{"compound": "Ta3Ru", "space_group": "Pm-3n, #223", "system": "Pd atom occupying a Ru lattice site (Pd_Ru), 1 in 8", "method": "DFT-r2SCAN", "mean density of states in a window of roughly ±0.4 eV centred on EF [states/eV per atom]": 0.571}
{"compound": "LaYSbBi", "space_group": "R3m", "method": "DFT-PBEsol", "formation enthalpy [eV/atom]": -1.12}
{"compound": "Sn5S8Se2", "space_group": "C2/m", "system": "sheet, 1 layer", "method": "HSE12+SOC", "calculated VBM–CBM gap [eV]": 2.03, "measured": "bulk SnS1.6Se0.4 (alloy, P-3m1): optical gap = 1.9 eV (300 K, piezoreflectance)"}
{"compound": "TiSi2NbC4", "space_group": "P3m1, #156", "system": "neutral O in an interstitial position (O_i), 32-atom cell", "method": "DFT-HSE06", "mean density of states in a window of roughly ±0.4 eV centred on EF [states/eV per atom]": 0.137}
{"compound": "V4Al5", "space_group": "I4/mmm", "system": "W substituting for V, 1 in 12", "method": "DFT-PBEsol", "energy of substitution [eV]": 0.43}
{"compound": "Ta8Ir (110) surface", "space_group": "I4/mmm, #139", "system": "6.8 Å film", "method": "DFT-PBEsol", "surface energy γ [J m-2]": 2.95}
{"compound": "NbVCu2Ge4", "space_group": "P4mm, #99", "method": "vdW-DF3-opt1", "mean density of states in a window of roughly ±0.4 eV centred on EF [states/eV per atom]": 0.330}
{"compound": "FrK2NbO4 (100) surface", "space_group": "I-42m, #121", "system": "16.2 Å film", "method": "HISS", "calculated min. direct gap [eV]": 5.014}
{"compound": "RuAgF6", "space_group": "P-31c, #163", "method": "r2SCAN+rVV10", "calculated widest gap in the density of states around EF [eV]": 0.824, "calculated E_gap (HOMO-LUMO) [eV]": 0.824}
{"compound": "Sc8Te3Se", "space_group": "Amm2, #38", "method": "PET-OMat-S (machine-learned potential)", "B0 [GPa]": 70}
{"compound": "RhNi3 (100) surface", "space_group": "I4/mmm, #139", "system": "3.5 Å film", "method": "SevenNet-l3i5 (machine-learned potential)", "surface energy γ [J m-2]": 1.59}
{"compound": "CaAg2Si2", "space_group": "Fmmm, #69", "method": "DFT-PBEsol", "atomic volume [Å^3/atom]": 18.5}
{"compound": "rock-salt YN", "space_group": "Fm-3m", "system": "Pd substituting for Y, 1 in 16", "method": "DFT-PBEsol", "energy of substitution [eV]": 6.04}
{"compound": "ScAu2Si", "space_group": "Cmcm", "system": "(001) surface, 13.9 Å film", "method": "DFT-HSE06", "calculated VBM–CBM gap [eV]": 0.00}
{"compound": "MgLuAlO4", "space_group": "R3m, #160", "system": "neutral O vacancy (V_O) (next to 1 Al and 3 Mg), 28-atom cell", "method": "HISS", "calculated widest gap in the density of states around EF [eV]": 3.510, "calculated E_gap (HOMO-LUMO) [eV]": 3.510}
{"compound": "spinel zinc gallate", "space_group": "Fd-3m, #227", "system": "Hf atom occupying a Zn lattice site (Hf_Zn), 12.5% Hf", "method": "DSH", "calculated widest gap in the density of states around EF [eV]": 4.299, "calculated E_gap (HOMO-LUMO) [eV]": 0.000}
{"compound": "SnFBr", "space_group": "P21/m", "system": "sheet, 1 layer", "method": "DFT-HSE06", "CBM depth below vacuum [eV]": 2.53}
{"compound": "fcc cobalt", "system": "substitutional Hf atom (Hf_Co), 12.5% Hf", "method": "DFT-r2SCAN", "mean density of states in a window of roughly ±0.4 eV centred on EF [states/eV per atom]": 0.590, "spin polarisation near the Fermi level [%]": -64.80, "total magnetic moment per cell [Bohr magnetons]": 10.61, "highest spin magnetic moment among all atomic sites [Bohr magnetons]": 2.037}
{"compound": "tetragonal scheelite BVO", "space_group": "I41/a, #88", "system": "Co atom occupying a Bi lattice site (Co_Bi), 1 in 4", "method": "DFT-HSE06", "remark": "doubtful: it includes the strain energy of another functional's geometry", "energy of substitution [eV]": 1.84}
{"compound": "MoSn5 (100) surface", "space_group": "I4/mcm, #140", "system": "10.7 Å film", "method": "HSEsol", "remark": "doubtful: it includes the strain energy of another functional's geometry", "surface energy γ [J m-2]": 0.95}
{"compound": "ditantalum silicide (Ta2Si)", "space_group": "I4/mcm, #140", "system": "Pb atom occupying a Si lattice site (Pb_Si), 1 in 8", "method": "optB88-vdW", "remark": "doubtful: it includes the strain energy of another functional's geometry", "energy of substitution [eV]": 4.76}
{"compound": "2H-silver nickelate", "space_group": "P63/mmc, #194", "system": "Cd atom occupying an Ag lattice site (Cd_Ag), 1 in 8", "method": "DFT-HSE06", "mean density of states in a window of roughly ±0.4 eV centred on EF [states/eV per atom]": 0.183, "spin polarisation near the Fermi level [%]": 99.72, "total magnetic moment per cell [Bohr magnetons]": 9, "highest spin magnetic moment among all atomic sites [Bohr magnetons]": 1.376}
{"compound": "Zr6AuBi2", "space_group": "P31m, #157", "system": "Hf atom occupying a Zr lattice site (Hf_Zr) (11-fold site), 1 in 18", "method": "r2SCAN+SOC", "mean density of states in a window of roughly ±0.4 eV centred on EF [states/eV per atom]": 0.655}
{"compound": "Au3Sn2Sb2 (110) surface", "space_group": "C2/m, #12", "system": "8.1 Å film", "method": "DFT-HSE06", "calculated VBM–CBM gap [eV]": 0.00}